First-principles data

Formula & Symmetry & observed & Theory & Cell volume per atom [A^3/atom] \\
\hline
FeSb2 & Pnnm & volume 20.32 Å³/atom (diffraction) & DFT-r2SCAN & 21.1 \\
monoclinic ordered In₀.₅Ga₀.₅S & Cm & - & r²SCAN+rVV10 & 22.2 \\